- Ca2H3Br [P-3m1], +1.6% uniaxial strain along [0001], other dimensions held: HSE06 hybrid DFT mean distance to the nearest neighbour 2.453 Å, shortest distance from H to its first shell of neighbours 2.269 Å, longest distance from H to its first shell of neighbours 2.595 Å
- ordered Mg0.5Zn0.25Cd0.25O [P1], Cm order: vdW-DF calculated band gap 1.80 eV
- V2PdLi [P4/mmm]: r2SCAN meta-GGA density of states within about 0.2 eV of the Fermi level 0.894 states/eV per atom
- delta-gallium(II) selenide [P6_3mc], +1.5% shear strain between [1-100] and [11-20]: r2SCAN+D3(BJ) mean electron mass 0.14 m_e; vs measured: unstrained GaSe (phase not stated): electron mass 0.3 m_e (along c, direct-gap conduction band minimum)
- Co2PtNiSi4 [Amm2]: OFR2 calculated band gap 0.00 eV
- PdFeCl4 [I-4], spins up-up-down-down: sX-LDA calculated band gap 0.00 eV
- Ga2Al2B3N7 [R3m]: MACE-MPA-0 (machine-learned potential) shear modulus (Hill average) 103.7 GPa, Young's modulus (Hill average) 271.4 GPa, elastic constant C11 370.7 GPa, elastic constant C12 198.4 GPa, elastic constant C13 105.8 GPa, elastic constant C33 580.1 GPa
- CsYHgSe3 [Cmcm], +1.5% uniaxial strain along [010]: HSE06 hybrid DFT calculated band gap 2.34 eV; vs measured: unstrained CsYHgSe3 (Cmcm): band gap 2.54 eV (single crystal, (001) face, single-crystal optical absorption)
- ZnTe [F-43m]: DFT-LDA elastic constant C44 34.71 GPa, Poisson's ratio (Hill average) 0.299, longitudinal speed of sound in a polycrystal 3.911 km/s, transverse speed of sound in a polycrystal 2.094 km/s, elastic Debye temperature 231.9 K; vs measured: C44 31.15 GPa (cubic, single crystal, 298 K, constant E), Poisson's ratio 0.3 (isotropic average of measured elastic constants), longitudinal speed of sound 3.8 km/s (298 K), Debye temperature 225 K (from low-temperature elastic constants, on a single crystal)
- Cr5NiTe8 [P2/m]: r2SCAN meta-GGA net moment 1.17 μB/atom
- Ba2HfTaO6 [P4/mmm], -2% biaxial strain in the (110) plane: BLYP calculated band gap 0.00 eV
- RbNa2Au3BiP [R3m]: DFT-LDA energy of formation -0.32 eV/atom